Simulation summary

1. FeCoPtAu5 (Pmm2): PBEsol formation energy 0.13 eV per atom
2. Sr2PdH4 (I4/mmm): r2SCAN formation energy -0.63 eV per atom
3. RhAl3 (P63/mmc): r2SCAN ρ 5.036 g/cm^3, average distance from each atom to its closest neighbor 2.501 angstrom, lattice parameter a 4.253 angstrom, unit-cell parameter c 7.739 angstrom, average nearest-neighbor distance at the 11-coordinate Rh site 2.654 angstrom
4. NiFe (Pm-3m): PBEsol electronic DOS in a window of about ±0.2 eV centered on the Fermi energy 1.588 states/eV per atom, avg. Fermi velocity vF 2.633 10⁵ m/s, degree of spin polarisation around EF -78.92 %, maximum local spin moment 2.768 Bohr magnetons, energy relative to the P42/mmc phase 145.9 meV per atom; vs measured: Fe0.5Ni0.5 (alloy, Fm-3m): ordered moment 2.6 μB (for Fe, neutron diffraction and magnetometry)
5. SrPtCl6 (R-3m): mTASK reciprocal of the direction-averaged inverse hole effective mass 3.195 m_e
6. LaCo2B2 (I4/mmm): r2SCAN ρ 7.022 g/cm^3, average distance from each atom to its closest neighbor 2.194 angstrom, lattice parameter a 3.583 angstrom, unit-cell parameter c 10.26 angstrom, average nearest-neighbor distance at the 4-coordinate Co site 1.976 angstrom; vs measured: a = 3.616, c = 10.215 Å (powder, X-ray diffraction)
7. Nb5Te2 (I4/mmm), +2% biaxial strain in the (001) plane, other dimensions held: rev-vdW-DF2 (remark: doubtful) total energy per atom referenced to zero strain 11.75 meV per atom
8. LuCrRh6 (P4/mmm): SCAN (remark: doubtful: it includes the strain energy of another functional's geometry) formation energy -0.35 eV per atom